PtInI7 (space group #2), no spin by r2SCAN+rVV10 → cell volume per atom 39 Å³/atom
C2N2Se (space group #63) by r2SCAN+D4 → formation enthalpy 0.7 eV atom⁻¹
CsAl2F7 (space group #51) by r2SCAN+rVV10 → density ρ 3.75 g/cm³, cohesive energy per atom 5.21 eV atom⁻¹
ScAl(OH)6 (space group Pc) by r2SCAN+rVV10 → cell volume per atom 8 Å³/atom
Cs2SnAs2 (space group #72) by r2SCAN+rVV10 → density ρ 4.52 g/cm³, cohesive energy per atom 2.83 eV atom⁻¹
Cd2SiS4 (space group #82) by DFT-r2SCAN → cell volume per atom 23 Å³/atom
LiZn4N3 (space group Cm) by DFT-r2SCAN → density ρ 5.87 g/cm³, cohesive energy per atom 2.86 eV atom⁻¹, DOS at the Fermi level 0.002 per eV per atom
BaThI6 (space group #148) by DFT-r2SCAN → density ρ 4.65 g/cm³, decomposition energy (negative if stable) 30 meV atom⁻¹, cohesive energy per atom 3.58 eV atom⁻¹
cerium monosilicide (CeSi) (space group #123) by DFT-r2SCAN → cell volume per atom 23 Å³/atom; vs lab value: CeSi (Pnma): volume 24.42 Å³/atom (diffraction)
TiTaFe3Si (space group P63mc) by DFT-r2SCAN → formation enthalpy -0.4 eV atom⁻¹
pyrochlore lanthanum hafnate by DFT-r2SCAN → formation enthalpy -3.8 eV atom⁻¹
bismuth trifluoride (BiF3) (space group #63) by DFT-r2SCAN → cell volume per atom 14 Å³/atom; vs lab value: BiF3 (Fm-3m): volume 12.09 Å³/atom (295 K, diffraction)